{"formula": "Ti4AuAl3 intermetallic", "sg": "P4/mmm", "case": "lattice fixed to that of Ti4AuIn3", "xc": "rev-vdW-DF2", "computed VBM–CBM gap [eV]": 0.00}
{"formula": "Pd10CdGaAs2", "sg": "Pmmm", "xc": "DFT-r2SCAN", "lattice parameter a [Å]": 3.981, "lattice constant b [Å]": 6.985, "lattice parameter c [Å]": 7.971, "density [g cm⁻³]": 10.46, "mean nearest-neighbour (NN) spacing [Å]": 2.569, "shortest bond length from Cd to its first coordination sphere [Å]": 2.822}
{"formula": "Eu2O2Se", "sg": "P-3m1", "xc": "MACE-MPA-0 (machine-learned potential)", "volume per atom [Å^3/atom]": 19.3}
{"formula": "AlZr5C6 (aluminum zirconium carbide)", "sg": "C2/m", "xc": "PET-MAD-S 1.6 (machine-learned potential)", "bulk elastic modulus [GPa]": 198}
{"formula": "ZrSc2Pt3Zn3 intermetallic", "sg": "Amm2", "xc": "DFT-r2SCAN", "E_f [eV/atom]": -0.96}
{"formula": "Cu8Ti3 intermetallic", "sg": "C2/m", "xc": "DFT-r2SCAN", "density [g cm⁻³]": 7.667, "mean nearest-neighbour (NN) spacing [Å]": 2.560, "lattice parameter a [Å]": 7.993, "lattice constant b [Å]": 3.804, "lattice parameter c [Å]": 9.775, "lattice parameter β (conventional cell) [deg]": 108.1}
{"formula": "Cd2Mg5S7", "sg": "R3m", "xc": "DFT-r2SCAN", "hole effective mass mh* harmonically averaged over directions [m₀]": 0.682}
{"formula": "Ag2Cd2InGa intermetallic", "sg": "Pm", "case": "(001) biaxial strain, ε = +2.4%", "xc": "DFT-PBEsol", "volume per atom [Å^3/atom]": 19.8}
{"formula": "BeCaO2", "sg": "I-42d", "case": "+1.5% biaxial strain in the (001) plane, other dimensions held", "xc": "DD-PBE0", "computed smallest direct gap [eV]": 7.316, "optical transition energy (median) [eV]": 12.24}
{"formula": "NpGa3", "sg": "P4/mmm", "xc": "DFT-PBEsol", "remark": "not the ground state", "density of states N(E) averaged over approximately EF ± 0.4 eV [states/eV per atom]": 1.710, "largest on-site spin moment [μ_B]": 3.319, "experiment": "NpGa3 (Pm-3m): ordered moment 1.56 μB (polycrystal, for Np, 237Np Mössbauer hyperfine field)"}
{"formula": "CO2", "sg": "Pbcn", "xc": "DFT-r2SCAN", "remark": "doubtful: it includes the strain energy of another functional's geometry", "E_f [eV/atom]": -1.34}
{"formula": "Cu3AsS3Se", "sg": "Aem2", "xc": "DFT-PBEsol", "E_f [eV/atom]": -0.21}
{"formula": "MnAu2Ga", "sg": "Pmmm", "xc": "DFT-r2SCAN", "volume per atom [Å^3/atom]": 16.5}
{"formula": "1T-CrTe2", "xc": "r2SCAN+SOC", "density of states N(E) averaged over approximately EF ± 0.2 eV [states/eV per atom]": 0.442, "largest on-site spin moment [μ_B]": 3.118, "maximum absolute site-resolved orbital moment m_orb [μ_B]": 0.008}
{"formula": "Sc4Fe3Pd", "sg": "Cmmm", "xc": "DFT-PBEsol", "remark": "doubtful: it relaxed to a cell whose proportions differ from the given one's by over 8%", "volume per atom [Å^3/atom]": 15.3}
{"formula": "LiCo2IO6", "sg": "R3", "xc": "DFT-PBEsol", "E_f [eV/atom]": -1.02}
{"formula": "Cd4SSe2Te", "sg": "I-42m", "xc": "PET-MAD-S 1.6 (machine-learned potential)", "bulk elastic modulus [GPa]": 47}
{"formula": "K2SrTa2O7", "sg": "I4/mmm", "case": "-3% uniaxial strain along [110]", "xc": "DD-RSH-CAM", "computed VBM–CBM gap [eV]": 5.17, "experiment": "unstrained K2SrTa2O7 (I4/mmm): band gap 3.8 eV (powder, diffuse reflectance)"}
{"formula": "In5GaAl2Sb8 (indium gallium aluminum antimonide)", "sg": "Cm", "case": "(001) biaxial strain, ε = +3%", "xc": "DFT-PBEsol", "volume per atom [Å^3/atom]": 26.1}
{"formula": "Mg2Sc2O5", "sg": "P63/mmc", "case": "-4.5% uniaxial strain along [1-100]", "xc": "DFT-r2SCAN", "computed smallest direct gap [eV]": 3.815}
{"formula": "Ta3FeNi", "sg": "Cmme", "xc": "DFT-PBEsol", "net magnetization [μB per atom]": 0.29}
{"formula": "KBrCl6", "sg": "C2/m", "case": "+3% shear, axes [100] and [010]", "xc": "DFT-HSE06", "remark": "doubtful: the step to a band edge, which was taken from another method's bands, may not hold here", "computed VBM–CBM gap [eV]": 3.12}
{"formula": "CoPd2 intermetallic", "sg": "I4/mmm", "xc": "PET-OMat-S (machine-learned potential)", "bulk elastic modulus [GPa]": 154}
{"formula": "C26H12Br4GaS14", "sg": "P21/m", "case": "(001) biaxial strain, ε = +1.6%", "xc": "SOGGA", "density of states N(E) averaged over approximately EF ± 0.4 eV [states/eV per atom]": 0.060}
{"formula": "AgH4WNTe4", "sg": "I-4", "xc": "HSE06+D3", "lattice parameter a [Å]": 8.833, "lattice parameter c [Å]": 6.119, "density [g cm⁻³]": 5.706, "mean nearest-neighbour (NN) spacing [Å]": 1.872}
{"formula": "Cu2SnS2Te", "sg": "Imm2", "xc": "optB88-vdW", "volume per atom [Å^3/atom]": 23.7}
{"formula": "CS2", "sg": "P42/mnm", "case": "pressure: 1.5 GPa", "xc": "PET-MAD-S 1.6+D3(BJ) (machine-learned potential)", "lowest ω_opt(Γ) (< 0 if imaginary) [cm⁻¹]": 89.00}
{"formula": "Bi2Sc2O (bismuth scandium oxide)", "sg": "P4/mmm", "case": "pressure: 8 GPa", "xc": "OFR2", "volume per atom [Å^3/atom]": 19.8}
{"formula": "Ga8TeSe4S3", "sg": "P3m1", "case": "pressure: 4 GPa", "xc": "HSE06+D3", "computed smallest direct gap [eV]": 1.215}
{"formula": "Pb2CdBeS4 (lead cadmium beryllium sulfide)", "sg": "P3m1", "xc": "MVS", "hole effective mass mh* harmonically averaged over directions [m₀]": 1.472}
{"formula": "CaSnS2 (calcium tin sulfide)", "sg": "Fd-3m", "xc": "PET-OMat-S+D3(BJ) (machine-learned potential)", "VRH shear modulus G [GPa]": 33.04, "E_VRH [GPa]": 83.40, "highest zone-center phonon frequency of the computed cell [cm⁻¹]": 240.4, "energy relative to the ordered P4/mmm structure [meV per atom]": 35.85, "VRH Poisson's ratio": 0.262, "aggregate compressional wave velocity VP [km/s]": 5.118}
{"formula": "Mg2CdZnO4 (magnesium cadmium zinc oxide)", "sg": "P3m1", "case": "+2.4% (0001) biaxial strain, out-of-plane dimension fixed", "xc": "DFT-HSE06", "computed VBM–CBM gap [eV]": 2.24}